- 3R-NbSe₂: TM computed bandgap 0.00 eV [measured: NbSe2 (P63/mmc): band gap 0 eV (a metal, no gap)]
- rhombohedral Hf₄Cr₃C₂N₅ [R3m], point defect S_N (site 1 of 5), 6.67% S substitution: PBEsol+DMFT (remark: doubtful: the cells may differ in a second way, such as a distortion that only some of them made, so their differences needn't come from the stated change) maximum long-time d-shell magnetic moment in the paramagnetic phase 2.650 μB, maximum instantaneous local moment of a d shell 3.034 μB
- Li2IrSi3 [P63/mmc]: DFT (PBEsol) average DOS within approximately ±0.4 eV of the Fermi level 0.296 states/eV per atom, arithmetic mean of the Voigt and Reuss shear moduli 72.31 GPa, polycrystalline Young's modulus (Hill) 180.9 GPa, elastic stiffness constant C11 199.8 GPa, elastic stiffness constant C12 71.60 GPa, elastic stiffness constant C13 64.27 GPa
- monoclinic Ba₃Au₄Cu₂ [C2/m]: r2SCAN meta-GGA V/N 27.2 Å³ per atom